Within r²SCAN+rVV10, W replacing Cu (WCu) in CuO [P4_2/mmc] (1 out of 16) (remark: doubtful: it includes the strain energy of another functional's geometry) is found to have a substitution energy E_sub of -0.4 eV. A neutral O vacancy defect (VO) (site 5 of 7) in Zn6MgO7 [R3m] (42 atoms per supercell, pure elements as reference) was studied in r2SCAN, where its formation energy equals 4.1 eV. Within r2SCAN, Hg3Pb3SeTe5 [Cm] is found to have a mean Te–neighbor distance (3 nearest neighbors) of 2.949 angstrom. Zn replacing Fe (ZnFe) (13-fold site) in Al8Fe5 [I-43m] (1 out of 10) was studied in MS1, where its DOS near EF (about ±0.4 eV) equals 0.383 states/eV per atom, its spin polarisation of the electronic states near the Fermi level equals -21.92 %, its net spin magnetisation per cell equals 12.77 μB and its max. atomic spin moment ms equals 2.094 μB. Within HSE03, chalcopyrite SnZnSb2 is found to have a calculated largest eigenvalue gap in the neighborhood of the Fermi level of 0.356 eV and a calculated energy separation between the highest filled and lowest empty states of 0.356 eV. Experiment gives it a band gap of 0.4 eV. A neutral Fe-on-Ge antisite defect (FeGe) (6-fold site) in Fe2CuGe2 [Pmma] (calculated in a cell of 30 atoms) was studied in PBEsol (remark: doubtful), where its mean outward NN displacement Δr around the defect equals 0.021 angstrom and its maximum host-atom displacement Δr_max equals 0.124 angstrom. AlFeO4 [I4_1md] was studied in BEEF-vdW (remark: not the ground state), where its calculated band gap Eg equals 0.0 eV. PtMoTi2 [P4/mmm] was studied in PBEsol, where its DOS near EF (about ±0.4 eV) equals 0.705 states/eV per atom.